First-principles data

- Ba2LaTaO6 (R-3): GGA-PBE calculated widest gap in the density of states around EF 3.722 eV, calculated highest occupied to lowest unoccupied eigenvalue gap 3.722 eV
- CdTe, Bi_{Te} center, 1 in 16: PBE0 calculated widest gap in the density of states around EF 0.889 eV, total magnetic moment per cell 1 μ_B, largest local magnetic moment (spin contribution) 0.207 μ_B; vs expt.: undoped CdTe (zincblende, F-43m): band gap = 1.43 eV (298 K)
- Ta2Zn3O8 (C2/c): HSE06@PBE calculated widest gap in the density of states around EF 5.499 eV, calculated highest occupied to lowest unoccupied eigenvalue gap 5.499 eV; vs expt.: band gap = 4.5 eV (powder, UV-Vis diffuse reflectance)
- WMoO6 (P4mm): PBE+U calculated widest gap in the density of states around EF 0.341 eV, calculated highest occupied to lowest unoccupied eigenvalue gap 0.341 eV
- GeSi5C6 (P3m1), neutral C vacancy (site 1 of 6), 48-atom cell: PBEsol+D3(BJ) (remark: doubtful) calculated widest gap in the density of states around EF 0.562 eV, calculated highest occupied to lowest unoccupied eigenvalue gap 0.109 eV
- defect chalcopyrite In2ZnSe4, under -1% of biaxial strain in the (001) plane: GGA-PBEsol calculated widest gap in the density of states around EF 0.899 eV, calculated highest occupied to lowest unoccupied eigenvalue gap 0.899 eV; vs expt.: unstrained In2ZnSe4 (I-4): band gap = 1.82 eV
- alpha-CdSO4: GGA-PBE calculated widest gap in the density of states around EF 3.070 eV, calculated highest occupied to lowest unoccupied eigenvalue gap 3.070 eV
- monoclinic Li2ZrO3 (C2/c), Pb substituting for Li (site 2 of 2), 1 in 12: GGA-PBE calculated widest gap in the density of states around EF 2.779 eV, calculated highest occupied to lowest unoccupied eigenvalue gap 0.209 eV; vs expt.: undoped Li2ZrO3 (C2/c): smallest direct gap = 5.5 eV (powder, UV-vis diffuse reflectance)
- LiF (Fm-3m): vdW-DF2 calculated widest gap in the density of states around EF 8.624 eV, calculated highest occupied to lowest unoccupied eigenvalue gap 8.624 eV; vs expt.: band gap = 13.7 eV (single crystal, direct)
- SiSn (P3m1): HSE calculated widest gap in the density of states around EF 0.792 eV, calculated highest occupied to lowest unoccupied eigenvalue gap 0.792 eV
- HfSn3O8 (C2/m), S substituting for O (site 3 of 3), 1 in 16: HSE06@PBE calculated widest gap in the density of states around EF 3.568 eV, calculated highest occupied to lowest unoccupied eigenvalue gap 3.568 eV
- Sr2ZrTiO6 (I4/m), N substituting for O (6-fold site), 16.7% N: GGA-PBEsol calculated widest gap in the density of states around EF 1.568 eV, calculated highest occupied to lowest unoccupied eigenvalue gap 0.000 eV
- ThCN (C2/m), Zr_{Th} center, 1 in 8: GGA-PBEsol (remark: doubtful: the cell isn't fully relaxed) calculated widest gap in the density of states around EF 1.227 eV, calculated highest occupied to lowest unoccupied eigenvalue gap 1.227 eV
- Zn7MgO8 (P3m1), F_{O} center (site 7 of 8), 1 in 24: r²SCAN (remark: doubtful) calculated widest gap in the density of states around EF 1.021 eV
- GeSi2N4 (I-42d), Si_{i}^0 center, 28-atom cell: GFN1-xTB (tight binding) (remark: doubtful) calculated widest gap in the density of states around EF 0.553 eV
- MoWSe4 (P-6m2), Re_{Mo} center, 1 in 4: HSE calculated widest gap in the density of states around EF 0.655 eV, calculated highest occupied to lowest unoccupied eigenvalue gap 0.000 eV, largest local magnetic moment (spin contribution) 0.400 μ_B; vs expt.: Mo0.5W0.5Se2 (monolayer, P63/mmc): optical gap = 1.57 eV (monolayer, 300 K, photoluminescence)